Hf3S2SeTe3 (P31m), freestanding sheet, 2 layers; optB88-vdW; cleavage energy: 0.40 J m-2
Pd5NiCo6Fe3 (Cm); MACE-MPA-0 (machine-learned potential); volume: 13.0 Å³ per atom
CoCa2TeO6 (P21/c); AM05+U; max. atomic spin moment m_s: 2.776 μB [expt.: ordered moment = 2.37 μB (for Co, 2.2 K, neutron powder diffraction)]
SnGeSeTe (Pm), sheet, 1 layer; HSE06@PBE; calculated VBM–CBM gap: 0.91 eV